Task: estimate the DFT-PBEsol result for rhombohedral Pb<sub>3</sub>GeSi<sub>6</sub> (space group No. 160) (at the lattice parameters of Sn<sub>3</sub>GeSi<sub>6</sub>).
Answer: theoretical band gap 0.00 eV

Q: What does r2SCAN+D4 give for Cs3TeO4F (space group P-43m) (remark: without LO-TO splitting)?
A: The highest optical phonon frequency at Γ is 795 cm-1.

Q: What does PET-OMat-S (machine-learned potential) give for tetragonal Al<sub>2</sub>SiTe (space group No. 122) (shear strain of +2.25% between the [001] and [100] directions)?
A: The E<sub>strain</sub> is 1.418 meV per atom and the shear stress σ<sub>s</sub> is 0.774 GPa.

Task: estimate the r2SCAN+D3(BJ) result for B11 TiCu ((110) biaxial strain, ε = +1.5%).
Answer: average volume per atom 14.0 Å³ per atom
Experimentally, unstrained TiCu (P4/nmm) has a volume of 14.22 Å³/atom (diffraction).

Q: What does mBEEF give for rhombohedral CdAlBiTe (space group No. 160)?
A: The hole effective mass (harmonic mean over directions) is 0.065 m0.

Q: What does OFR2 give for Nb2W3C2N3 (space group P-6m2)?
A: The E<sub>f</sub> is -0.63 eV per atom.

Q: What does DFT-PBEsol give for TaZrWMo (space group F-43m)?
A: The bulk modulus K is 210 GPa.

Q: What does DFT-r2SCAN give for CaAg3Ga2 (space group Cmmm)?
A: The DOS near E<sub>F</sub> (about ±0.2 eV) is 0.325 states/eV per atom, the ħω_p (directional average) is 6.021 eV and the direction-averaged ρλ is 12.97 10⁻¹⁶ Ω m².